formula; symmetry; case; theory; result; lab value
ordered AgGaSe1.5Te0.5; P3m1, no. 156; fixed In2Ga2Se3Te cell; PBE+D3(BJ); density of states within about 0.2 eV of the Fermi level 0.733 states/eV per atom; -
PbCd2S3; Cc, no. 9; -1.2% axial strain in the [010] direction; r2SCAN+rVV10; theoretical band gap 2.18 eV; -
MgGa2S2Se2; C2, no. 5; biaxially strained by +2.25% in the (001) plane, cell otherwise fixed; HSE06@PBE; theoretical smallest direct gap 3.125 eV; -
Cu4AlSi; P-6m2; on the lattice of Ni4AlSi; PBE; density of states within about 0.2 eV of the Fermi level 0.257 states/eV per atom; -
Ga2AlBAs4; Pm; -1.5% uniaxial strain along [100]; PBE; electron effective mass 0.20 m_e; -
rock-salt tantalum monocarbide; -; -; PBEsol; "density 14.60 g/cm³; mean distance to the nearest neighbour 2.222 Å; lattice constant a 4.445 Å; mean distance from the Ta site to its 6 nearest neighbours 2.222 Å"; density = 14.48 g/cm³ (theoretical density), a = 4.455 Å
magnesia (MgO); -; P = 20 GPa; PBE; theoretical smallest direct gap 5.595 eV; MgO (rock salt, Fm-3m) at ambient pressure: band gap = 7.83 eV
MnCoC2O6; R-3, no. 148; under biaxial strain of -0.75% in the (0001) plane; PBE; volume 9.9 Å³/atom; -